Q: What does DFT-PBEsol give for Ag2Tl in Cm, no. 8?
A: The frequency of the lowest Γ-point optical mode (negative values denote imaginary frequencies) is 26.31 1/cm.

Q: What does DFT-r2SCAN give for Ta2MoIr in Fm-3m, no. 225?
A: The frequency of the lowest Γ-point optical mode (negative values denote imaginary frequencies) is 135.8 1/cm.

Task: estimate the PET-OMat-S (machine-learned potential) result for Mg5Sn3Se8 in R-3m, no. 166.
Answer: frequency of the lowest Γ-point optical mode (negative values denote imaginary frequencies) 46.77 1/cm

Q: What does DFT-PBEsol give for wurtzite ZnS in P63mc (+4.5% shear strain between [1-100] and [0001])?
A: The frequency of the lowest Γ-point optical mode (negative values denote imaginary frequencies) is 68.72 1/cm.

Task: estimate the DFT-r2SCAN result for NaLiSrSiO4 in I-4 (-1% biaxial strain in the (001) plane).
Answer: frequency of the lowest Γ-point optical mode (negative values denote imaginary frequencies) 150.5 1/cm, direction-averaged optical dielectric constant 2.813, static refractive index n(0) averaged over directions 1.677 and signed birefringence (n_ε − n_ω) 0.022

As measured, unstrained GeO2 (P42/mnm) has an electronic permittivity of 4.4 (along c). As measured, unstrained GeO2 (amorphous) has a refractive index of 1.608 (at 589 nm, 293 K).
Q: What does DFT-r2SCAN give for alpha-cristobalite GeO2 in P41212 (-0.5% biaxial strain in the (100) plane)?
A: The frequency of the lowest Γ-point optical mode (negative values denote imaginary frequencies) is 71.90 1/cm, the direction-averaged optical dielectric constant is 2.791 and the static refractive index n(0) averaged over directions is 1.671.

Q: What does DFT-HSE06 give for Sc2PbHfO6 in R3, no. 146 (keeping the Sc2PbTiO6 lattice)?
A: The frequency of the lowest Γ-point optical mode (negative values denote imaginary frequencies) is 89.26 1/cm.

Q: What does DFT-PBEsol give for Ag2GeCdCl6 in R3, no. 146?
A: The frequency of the lowest Γ-point optical mode (negative values denote imaginary frequencies) is 36.97 1/cm, the direction-averaged optical dielectric constant is 4.896 and the static refractive index n(0) averaged over directions is 2.213.

Q: What does DFT-PBEsol give for Na2NiO2 in P-3m1, no. 164?
A: The frequency of the lowest Γ-point optical mode (negative values denote imaginary frequencies) is 118.4 1/cm.

Task: estimate the DFT-r2SCAN result for BeCd4Se3Te2 in Imm2, no. 44 (P = 1 GPa).
Answer: frequency of the lowest Γ-point optical mode (negative values denote imaginary frequencies) 26.13 1/cm

Q: What does SG4 give for In2Al2As3Sb in R3m, no. 160 (+2% uniaxial strain parallel to [1-100])?
A: The frequency of the lowest Γ-point optical mode (negative values denote imaginary frequencies) is 25.24 1/cm.

Q: What does PET-OMat-S (machine-learned potential) give for Ca2SnTe3 in P-3m1, no. 164?
A: The frequency of the lowest Γ-point optical mode (negative values denote imaginary frequencies) is 53.24 1/cm, the lattice thermal conductivity at 300 K, averaged over x, y and z is 2.037 W/mK, the lattice thermal conductivity κ_⊥ (normal to c) at 300 K is 2.107 W/mK, the c-axis phonon thermal conductivity κ_ph at T = 300 K is 1.898 W/mK and the κ_l,avg (300 K, no isotope scattering) is 2.069 W/mK.

Task: estimate the DFT-PBEsol result for IrRhCuGa in F-43m, no. 216.
Answer: frequency of the lowest Γ-point optical mode (negative values denote imaginary frequencies) 147.2 1/cm

Q: What does DFT-r2SCAN give for Sr4SiGeO8 in F222, no. 22 (sheared by +2.25% between the [100] and [001] axes)?
A: The frequency of the lowest Γ-point optical mode (negative values denote imaginary frequencies) is 68.58 1/cm.

Task: estimate the DFT-r2SCAN result for MgLi2SnTe4 in I-4, no. 82 (P = 1 GPa).
Answer: frequency of the lowest Γ-point optical mode (negative values denote imaginary frequencies) 42.94 1/cm

Q: What does DFT-PBEsol give for Mg2ScCu in F-43m, no. 216?
A: The frequency of the lowest Γ-point optical mode (negative values denote imaginary frequencies) is 119.9 1/cm, the λ is 0.249 and the conduction-electron mean free path at 300 K is 8.235 nm.

Task: estimate the DFT-HSE06 result for FeCo2AlC in P4/mmm, no. 123 (biaxial ε_∥ = -2%, (100) plane) (remark: doubtful: the reference from which the result counts may be unsound).
Answer: frequency of the lowest Γ-point optical mode (negative values denote imaginary frequencies) 48.78 1/cm

Task: estimate the DFT-HSE06 result for dihafnium sulfide in P63/mmc, no. 194 (biaxial ε_∥ = +1.2%, (10-10) plane).
Answer: frequency of the lowest Γ-point optical mode (negative values denote imaginary frequencies) 77.71 1/cm

Task: estimate the DFT-r2SCAN result for MgHg3SSe2Te in Cm, no. 8 (biaxial ε_∥ = -1.2%, (100) plane).
Answer: frequency of the lowest Γ-point optical mode (negative values denote imaginary frequencies) 19.59 1/cm

Task: estimate the HISS result for ZrNi6Al in P4/mmm (at 16 GPa).
Answer: frequency of the lowest Γ-point optical mode (negative values denote imaginary frequencies) 160.2 1/cm

Q: What does MACE-MPA-0 (machine-learned potential) give for La2CdSi in Fm-3m, no. 225?
A: The frequency of the lowest Γ-point optical mode (negative values denote imaginary frequencies) is 82.45 1/cm.

Task: estimate the DFT-PBEsol result for MgLaAg2 in R-3m, no. 166.
Answer: frequency of the lowest Γ-point optical mode (negative values denote imaginary frequencies) 86.77 1/cm, phonon resistivity ρ_ph perpendicular to c at T = 300 K 21.40 uOhm cm, phonon resistivity ρ_ph parallel to c at T = 300 K 48.62 uOhm cm, λ 0.516 and conduction-electron mean free path at 300 K 4.766 nm

Q: What does DFT-HSE06 give for Sn2SiGeO8 in I-4m2?
A: The frequency of the lowest Γ-point optical mode (negative values denote imaginary frequencies) is 110.6 1/cm.

Q: What does DFT-HSE06 give for Sn6SiO8 in F-43m, no. 216 (P = 2.5 GPa)?
A: The frequency of the lowest Γ-point optical mode (negative values denote imaginary frequencies) is -80.92 1/cm.

Task: estimate the PET-OMAD-S (machine-learned potential) result for TiSnS2Se2 in Imm2, no. 44.
Answer: frequency of the lowest Γ-point optical mode (negative values denote imaginary frequencies) 33.85 1/cm

Task: estimate the PET-OMat-S (machine-learned potential) result for Ag2InAlSeS3 in P1, no. 1.
Answer: frequency of the lowest Γ-point optical mode (negative values denote imaginary frequencies) 30.75 1/cm

Q: What does DFT-PBEsol give for Y4Hg3Zn in P4/mmm (at 8 GPa)?
A: The frequency of the lowest Γ-point optical mode (negative values denote imaginary frequencies) is 48.89 1/cm.

Task: estimate the HISS result for arsenopyrite-type FeAsTe (-3% uniaxial strain parallel to [010]).
Answer: frequency of the lowest Γ-point optical mode (negative values denote imaginary frequencies) 112.3 1/cm

Q: What does DFT (LDA) give for C40 chromium disilicide (+4.5% uniaxial strain parallel to [11-20])?
A: The frequency of the lowest Γ-point optical mode (negative values denote imaginary frequencies) is 200.9 1/cm.

Task: estimate the PET-OMat-S (machine-learned potential) result for LiYAuGa in F-43m, no. 216.
Answer: frequency of the lowest Γ-point optical mode (negative values denote imaginary frequencies) 75.34 1/cm

Task: estimate the DFT-PBEsol result for LiGaSn2O6 in R3, no. 146.
Answer: frequency of the lowest Γ-point optical mode (negative values denote imaginary frequencies) 152.7 1/cm, direction-averaged optical dielectric constant 4.423, static refractive index n(0) averaged over directions 2.103 and signed birefringence (n_ε − n_ω) -0.017

Q: What does DFT (LDA) give for Ba2H3Br in P-3m1, no. 164?
A: The frequency of the lowest Γ-point optical mode (negative values denote imaginary frequencies) is 74.00 1/cm, the direction-averaged optical dielectric constant is 4.831, the static refractive index n(0) averaged over directions is 2.198 and the signed birefringence (n_ε − n_ω) is -0.151.